Simulation summary

Experimentally, Au2Ga (Cmc21) has a volume of 16.81 Å³/atom (diffraction). PBEsol gives Au2Ga in P63/mmc an atomic volume of 18.5 A^3/atom. PBEsol predicts that CaZn5O6 in C222 has an atomic volume of 12.5 A^3/atom. In experiments on InTe (Fm-3m), the volume is 29.22 Å³/atom (diffraction). HSE06+D3 gives InTe in Cm an atomic volume of 36.4 A^3/atom. SevenNet-l3i5 (machine-learned potential) predicts that InGa2Si in Pmmm (remark: doubtful: it relaxed to a cell whose proportions differ from the given one's by over 8%) has an atomic volume of 21.1 A^3/atom. HISS+SOC predicts that AuInPd2 in P4mm has an atomic volume of 16.9 A^3/atom. r2SCAN predicts that ZnHgTi2O6 in R3 (uniaxially strained by -1.2% along [0001]) has an atomic volume of 11.1 A^3/atom. r2SCAN predicts that MgV2S5O in Cm has an atomic volume of 20.3 A^3/atom. r2SCAN predicts that CoAuIn in Imma has an atomic volume of 18.1 A^3/atom. r2SCAN predicts that Sc4O in Pm-3m has an atomic volume of 18.9 A^3/atom. Measurements on RuO2 (P42/mnm) find a volume of 10.45 Å³/atom (diffraction). PBEsol gives rutile-type RuO2 an atomic volume of 10.3 A^3/atom. r²SCAN+rVV10 gives scheelite SrWO4 in I41/a an atomic volume of 14.4 A^3/atom. PBEsol predicts that InGaS2 in Pmn21 has an atomic volume of 21.3 A^3/atom. r2SCAN gives CuMn2InTe4 in I-42m an atomic volume of 30.8 A^3/atom. PBEsol predicts that Sc4AsSbPBi in P2/m has an atomic volume of 22.2 A^3/atom. HSE06 gives NaLi3Be2Te2S2 in Cm an atomic volume of 19.4 A^3/atom. vdW-DF-C09 gives V2MoTe6 in C2/m an atomic volume of 24.4 A^3/atom. r2SCAN predicts that B5P2AsBi2 in C2 has an atomic volume of 15.1 A^3/atom. r2SCAN predicts that GeSi7 in R3 has an atomic volume of 18.6 A^3/atom. SG4 predicts that chalcopyrite CdSnAs2 (uniaxially strained by +3% along [110]) has an atomic volume of 28.2 A^3/atom. PET-MAD-S 1.6 (machine-learned potential) predicts that CdHgSnGeAs4 in I-4 has an atomic volume of 26.9 A^3/atom. PET-OMat-S (machine-learned potential) gives VTa2 in P-3m1 an atomic volume of 16.9 A^3/atom. WC gives La3YO in Pm-3m an atomic volume of 26.5 A^3/atom. PBEsol gives SiGe in R-3m an atomic volume of 21.3 A^3/atom. HISS gives Ti2MoNi in Cmmm an atomic volume of 14.5 A^3/atom. As measured, SiO2 (P3221) has a volume of 13.03 Å³/atom (diffraction). HSE06 predicts that SiO2 in I-42d has an atomic volume of 15.5 A^3/atom. Experimentally, unstrained SnS (Pnma) has a volume of 24.54 Å³/atom (diffraction). LDA gives alpha-SnS in Pnma (+3% equibiaxial strain in (001)) an atomic volume of 23.6 A^3/atom. LDA gives Na3ReO4 in I-42m an atomic volume of 13.3 A^3/atom. LDA gives Mg2CdZnTe4 in I-4 an atomic volume of 31.7 A^3/atom. SevenNet-l3i5+D3(BJ) (machine-learned potential) gives Cd2HfO4 in C2/m an atomic volume of 13.6 A^3/atom. r²SCAN+D3(BJ) predicts that Au2CuPS4 in I-4 has an atomic volume of 19.2 A^3/atom. PBEsol predicts that InGa4As2N2Sb in Cm has an atomic volume of 19.3 A^3/atom. In the lab, unstrained BP (F-43m) shows a volume of 11.77 Å³/atom (diffraction). GFN1-xTB (tight binding) predicts that zincblende BP (uniaxially strained by -1.6% along [001]) has an atomic volume of 11.9 A^3/atom.